Simulation summary

[PBEsol] AgY3S3TeSe [P-6]: cell parameter a = 9.333 Å, lattice constant c = 4.313 Å, density = 3.457 g/cm³, nearest-neighbor distance averaged over all atoms = 2.548 Å
[PET-OMat-S (machine-learned potential)] CoNi2GeSi2 [Pm]: formation energy = -0.35 eV atom⁻¹
[LDA] ordered Ga0.25Al0.75As0.75Sb0.25 [Cm, #8], [001], [010] shear strain component = +1.5%: hole effective mass (harmonic mean over directions) = 0.179 mₑ, total energy per atom referenced to zero strain = 0.698 meV atom⁻¹, σ_shear = 0.626 GPa
[LDA] AuCuSn2 [P-3m1, #164] (remark: doubtful: it includes the strain energy of another functional's geometry): formation energy = -0.12 eV atom⁻¹
[EAM (force field)] W3Pt [Cmmm, #65], at a pressure of 4.5 GPa (remark: doubtful: it relaxed to a cell whose proportions differ from the given one's by over 8%): volume per atom = 15.7 Å³/atom
[r2SCAN] Sr2MgGe2O7 melilite, uniaxially strained by +1% along [001], zero transverse strain: CBM effective mass = 0.42 mₑ
[PET-OMat-S (machine-learned potential)] Nb3Mo3RhAl [Pmm2, #25]: volume per atom = 16.4 Å³/atom
[r2SCAN+rVV10] SrCaHfZrO6 [F-43m], at 3 GPa (remark: doubtful): hole effective mass (harmonic mean over directions) = 1.246 mₑ
[MACE-MPA-0 (machine-learned potential)] ordered Ga0.125Al0.875N [Cm, #8]: volume per atom = 10.8 Å³/atom
[PBE] indium (In) [R-3m, #166]: volume per atom = 27.5 Å³/atom; vs expt.: In (I4/mmm): volume = 26.14 Å³/atom (diffraction)
[PBE+D3] B1 mercury telluride: DOS within ~0.2 eV of E_F = 0.590 states/eV per atom, average Fermi velocity = 8.265 10⁵ m/s, energy relative to wurtzite = 40.35 meV atom⁻¹
[LDA] Li2AgSn [Fm-3m]: DOS within ~0.2 eV of E_F = 0.271 states/eV per atom, average Fermi velocity = 11.14 10⁵ m/s, arithmetic mean of the Voigt and Reuss shear moduli = 22.67 GPa, Hill-averaged Young's modulus = 59.83 GPa, C11 = 62.75 GPa, C12 = 51.49 GPa
[PBEsol] tetragonal strontium stannate, ε_biax = -1.5% in the (100) plane (remark: doubtful): hole effective mass (harmonic mean over directions) = 1.875 mₑ
[PBE] monoclinic cesium dihydrogen phosphate [P2_1/m, #11], ε_biax = -0.75% in the (001) plane: total energy per atom referenced to zero strain = 0.458 meV atom⁻¹, average of the two in-plane principal stresses (tension taken as positive) = -0.421 GPa
[PET-MAD-S 1.6+D3(BJ) (machine-learned potential)] ordered AlSe0.75S0.25 [P3m1, #156] (remark: without LO-TO splitting): highest phonon wavenumber at q = 0 (without LO–TO splitting) = 453 cm⁻¹
[PBEsol0] Cs2PbCl3I3 [R3m, #160]: calculated direct band gap = 1.071 eV